First-principles data

Within PET-MAD-S 1.6 (machine-learned potential), In₄AsN₃ in P4̄3m, #215 (remark: without LO-TO splitting) is found to have a maximum zone-center phonon frequency (no LO-TO splitting) of 476 cm⁻¹.
HfTi₂MoO₈ in Imm2, #44 was studied in MACE-MPA-0 (machine-learned potential) (remark: without LO-TO splitting), where its maximum zone-center phonon frequency (no LO-TO splitting) equals 739 cm⁻¹.
Within LDA, GeSi₂ in I4̄m2, #119 ((001) biaxial strain, ε∥ = +1%, ε⊥ = 0) (remark: without LO-TO splitting) is found to have a maximum zone-center phonon frequency (no LO-TO splitting) of 470 cm⁻¹.
NiCo₂Te₄ in Fd3̄m, #227 was studied in LDA (remark: without LO-TO splitting), where its maximum zone-center phonon frequency (no LO-TO splitting) equals 250 cm⁻¹.
SrMgPt₆O₈ in Pm3̄, #200 was studied in MACE-MPA-0 (machine-learned potential) (remark: without LO-TO splitting), where its maximum zone-center phonon frequency (no LO-TO splitting) equals 510 cm⁻¹.
CaSrHf₂O₆ in P4/mmm, #123 (pressure: 3 GPa) was studied in PET-OMat-S (machine-learned potential) (remark: without LO-TO splitting), where its maximum zone-center phonon frequency (no LO-TO splitting) equals 828 cm⁻¹.
Within SevenNet-l3i5 (machine-learned potential), an ultrathin sheet of PtS₂ (remark: without LO-TO splitting) is found to have a maximum zone-center phonon frequency (no LO-TO splitting) of 306 cm⁻¹.
hcp Tb in P6₃/mmc, #194 was studied in SevenNet-0 (machine-learned potential) (remark: without LO-TO splitting), where its maximum zone-center phonon frequency (no LO-TO splitting) equals 80 cm⁻¹.
Within PBEsol, Zr₃Sn in Fm3̄m, #225 (uniaxial strain ∥ [111]: +3%) (remark: without LO-TO splitting) is found to have a maximum zone-center phonon frequency (no LO-TO splitting) of 188 cm⁻¹.
Within PBE, antiperovskite Sc3InN in Pm-3m (-4.5% biaxial strain in the (001) plane) (remark: without LO-TO splitting) is found to have a maximum zone-center phonon frequency (no LO-TO splitting) of 581 cm⁻¹.
Within PBE, GeHfO₄ in P6₃mc, #186 (remark: without LO-TO splitting) is found to have a maximum zone-center phonon frequency (no LO-TO splitting) of 995 cm⁻¹.
Within PBE, FeGa₂ in P4/mmm, #123 (remark: without LO-TO splitting) is found to have a maximum zone-center phonon frequency (no LO-TO splitting) of 246 cm⁻¹.
wurtzite CdS ((0001) biaxial strain, ε = +1%) was studied in PBE (remark: without LO-TO splitting), where its maximum zone-center phonon frequency (no LO-TO splitting) equals 281 cm⁻¹. In experiments on CdS (F-43m), the highest zone-centre phonon is 246 cm⁻¹ (film, 4.1 nm, 100 K, in situ resonant Raman).
cristobalite-like BPO₄ was studied in PBEsol (remark: without LO-TO splitting), where its maximum zone-center phonon frequency (no LO-TO splitting) equals 1098 cm⁻¹.
Within rigid-ion Morse (force field), CaSrZr₂O₆ in P4/mmm, #123 (remark: without LO-TO splitting) is found to have a maximum zone-center phonon frequency (no LO-TO splitting) of 920 cm⁻¹.
Within PBEsol, Cd2MgSe3 in I-4m2 (remark: without LO-TO splitting) is found to have a maximum zone-center phonon frequency (no LO-TO splitting) of 289 cm⁻¹.
WMoS₂Te₂ in P6̄m2, #187 ((0001) biaxial strain, ε = +1.6%) was studied in rVV10 (remark: without LO-TO splitting), where its maximum zone-center phonon frequency (no LO-TO splitting) equals 396 cm⁻¹.
SiGe3 in Cmcm was studied in LDA (remark: without LO-TO splitting), where its maximum zone-center phonon frequency (no LO-TO splitting) equals 397 cm⁻¹.
2H-SiC in P6₃mc, #186 was studied in GFN1-xTB (tight binding) (remark: without LO-TO splitting), where its maximum zone-center phonon frequency (no LO-TO splitting) equals 712 cm⁻¹. In the lab, SiC (3-layer polytype, F-43m) shows a highest zone-centre phonon of 795 cm⁻¹ (Raman).
Within PBEsol, wurtzite GaAs in P6₃mc, #186 (remark: without LO-TO splitting) is found to have a maximum zone-center phonon frequency (no LO-TO splitting) of 268 cm⁻¹. In experiments on GaAs (P63mc), the highest zone-centre phonon is 267 cm⁻¹ (nanostructure, Raman scattering at room temperature).
HfN in P6₃/mmc, #194 (pressure: 5 GPa) was studied in PET-OMAD-S (machine-learned potential) (remark: without LO-TO splitting), where its maximum zone-center phonon frequency (no LO-TO splitting) equals 654 cm⁻¹.
MgSiTa2O8 in P2 was studied in PBEsol (remark: without LO-TO splitting), where its maximum zone-center phonon frequency (no LO-TO splitting) equals 855 cm⁻¹.
ScInAlN₃ in Imm2, #44 was studied in PET-OMat-S+D3(BJ) (machine-learned potential) (remark: without LO-TO splitting), where its maximum zone-center phonon frequency (no LO-TO splitting) equals 600 cm⁻¹.
KTlH₄N₂ in Pm, #6 was studied in LDA (remark: without LO-TO splitting), where its maximum zone-center phonon frequency (no LO-TO splitting) equals 3384 cm⁻¹.